DFT results

Compound  Space group  System  experimental value  Method  Remark  Static dielectric constant
2H delafossite copper(I) aluminate  -  -2.4% (112̄0) biaxial strain  unstrained CuAlO2 (R-3m): static permittivity = 5.5 (single crystal, along c, polarized infrared reflectance)  PBEsol  -  9
KGeO6I  P312  +1.2% uniaxial strain along [1-100]  -  r2SCAN  -  7
MgSc2Se4  I-42m  -  -  GAM  -  9
hexagonal barium bromide  -  -  -  PBEsol  -  12
Sc₂Se₂Te  Immm  -  -  PBEsol  doubtful  24
BaHBrCl  Pm  -  -  PBEsol  -  9
KLiPtF₆  P312  -  -  PBEsol  -  5
GaAl₂N₃  I4̄m2  -  -  PBEsol  -  9
AgAlGeS₄  I4̄  -  -  PBEsol  -  9
Mg2Cd2Zn2Te5S  C2  -  -  PBEsol  doubtful  10
ordered Sc₀.₅In₀.₅N  P4/nmm  -  -  r2SCAN+D3(BJ)  doubtful  40
K₃PSe₃S  Cm  -  -  PBEsol  -  9
Zn2Si2AsP3  C2  -  -  PBEsol  doubtful  13
AuVO₃  Cm  -  -  r2SCAN  -  9
ordered In₀.₂Al₀.₈P  Imm2  +6.75% [100]/[001] shear strain  -  PBEsol  doubtful  11
Cs₃H₂F  Immm  -  -  r2SCAN  -  9
MgV₂S₆  C2/m  -3% (001) biaxial strain  -  r2SCAN  doubtful  17
tetragonal potassium azide  -  under uniaxial strain of -2% in the [100] direction  unstrained KN3 (I4/mcm): static permittivity = 6.9  PBEsol  -  6
Sr2Ga2Si2PN5  P1  on the lattice of Sr2Al2Si2PN5  -  PBEsol  -  14
HfAuGa  F-43m  -  -  PBEsol  doubtful  23
Ba₂H₃Br  P3̄m1  -  -  BLYP  -  14
ordered MgAl₀.₇₅Ga₀.₂₅AsO  P1  -  -  PBEsol  doubtful  13
ordered Mg₀.₂₅Cd₀.₂₅Zn₀.₅S  Cm  +0.8% (001) biaxial strain  -  PBEsol  -  9
Ta₂SbAsO₁₀  P4̄  -  -  r2SCAN+D3(BJ)-ATM  -  19
RbLi2BiBr3Cl3  P1  +0.5% biaxial strain in the (100) plane  -  PBEsol  -  9
Cs₂Rb₂NaAg₃S₄  Fmm2  -  -  r2SCAN  -  12
RbK₄CuO₂Se  P4/mmm  -  -  r2SCAN  -  7
PbTiF₆  Fm3̄m  under uniaxial strain of -3% in the [001] direction  -  r2SCAN  -  13
ordered In₀.₂Ga₀.₂Al₀.₆P  Imm2  -  -  r2SCAN+D3(BJ)-ATM  -  10
CsYLuF7  Amm2  -  -  PBEsol  -  8
GaNbF6  Fm-3m  -  -  PBEsol  -  11
CSi₉  I4̄  -  -  PBEsol  doubtful  15